First-principles data

r2SCAN run on IrCrO4 (Cmmm, no. 65) finished: mean atomic volume = 10.1 Å³ per atom
r2SCAN run on Cu2Ba4Si21 (Ama2, no. 40) finished: mean atomic volume = 20.5 Å³ per atom
r2SCAN+U+rVV10 run on WCoSmNaO6 (P21, no. 4) finished: mean atomic volume = 11.6 Å³ per atom
r2SCAN run on Ni2Li2H5 (P4/mmm, no. 123) finished: mean atomic volume = 6.8 Å³ per atom
r2SCAN+rVV10 run on PdCa3Ge3 (C2/m, no. 12) finished: mean atomic volume = 22.3 Å³ per atom
r2SCAN run on Al8SbP7 (F-43m, no. 216) finished: mean atomic volume = 21.5 Å³ per atom
r2SCAN run on coesite (SiO2) finished: mean atomic volume = 11.5 Å³ per atom; vs observed: volume 11.39 Å³/atom (diffraction)
r2SCAN run on Ag3MgLi (P4/mmm, no. 123) finished: mean atomic volume = 16.9 Å³ per atom
vdW-DF3-opt2 run on Sn2Te3 (Pnma) finished: mean atomic volume = 32.3 Å³ per atom
r2SCANh run on Sn4CuSr23O32 (P2/m, no. 10) finished: mean atomic volume = 17.0 Å³ per atom
r2SCAN run on Ni4MnEr (F-43m, no. 216) finished: mean atomic volume = 13.3 Å³ per atom
r2SCAN run on BiSc2Te (Pbcm, no. 57) finished: mean atomic volume = 26.8 Å³ per atom
r2SCAN run on Ba4Pd (P2/m) finished: mean atomic volume = 54.7 Å³ per atom
r2SCANh run on Be15GeSi16As32 (I-4, no. 82) finished: mean atomic volume = 19.0 Å³ per atom
r2SCAN run on La2C (Fd-3m) finished: mean atomic volume = 27.5 Å³ per atom
r2SCAN+rVV10 run on Sn4PbTe5 (I4/mmm, no. 139) finished: mean atomic volume = 32.2 Å³ per atom
r2SCAN+rVV10 run on GaNi2Ba2 (R-3m, no. 166) finished: mean atomic volume = 28.2 Å³ per atom
r2SCAN run on Ti4N (Cmmm, no. 65) finished: mean atomic volume = 14.6 Å³ per atom
r2SCAN+rVV10 run on Pd4Te3Br4 (P-1, no. 2) finished: mean atomic volume = 26.9 Å³ per atom
r2SCAN+rVV10 run on Nb2ZrZnO8 (P2, no. 3) finished: mean atomic volume = 11.5 Å³ per atom
r2SCAN run on Na3SnO3(NH2) (P-1) finished: mean atomic volume = 12.7 Å³ per atom
r2SCAN run on BiAsO4 (I41/amd, no. 141) finished: mean atomic volume = 14.2 Å³ per atom; vs observed: BiAsO4 (P21/c): volume 13.35 Å³/atom (diffraction)
r2SCAN+rVV10 run on Ba3Si4P6 (P21/m, no. 11) finished: mean atomic volume = 24.0 Å³ per atom; vs observed: volume 23.99 Å³/atom (diffraction)
r2SCAN0 run on Sn8Sr7BaF48 (Fm-3m, no. 225) finished: mean atomic volume = 21.0 Å³ per atom
r2SCAN run on GeSiS4 (I-4, no. 82) finished: mean atomic volume = 23.3 Å³ per atom
LDA run on half-Heusler PbAuY finished: mean atomic volume = 24.8 Å³ per atom; vs observed: volume 25.39 Å³/atom (diffraction)
r2SCAN+rVV10 run on NbBr2 (C2/m) finished: mean atomic volume = 29.4 Å³ per atom
r2SCAN+D4 run on tsumoite (BiTe) finished: mean atomic volume = 35.3 Å³ per atom; vs observed: volume 33.89 Å³/atom (diffraction)
r2SCAN run on FeMnSi (P3m1, no. 156) finished: mean atomic volume = 10.6 Å³ per atom
r2SCAN run on SnNb3C2 (P63/mmc, no. 194) finished: mean atomic volume = 14.2 Å³ per atom
r2SCAN run on Ca5LaGeSbN2 (Pmmm) finished: mean atomic volume = 23.0 Å³ per atom
r2SCAN run on AlFe3Mn4 (Immm, no. 71) finished: mean atomic volume = 13.0 Å³ per atom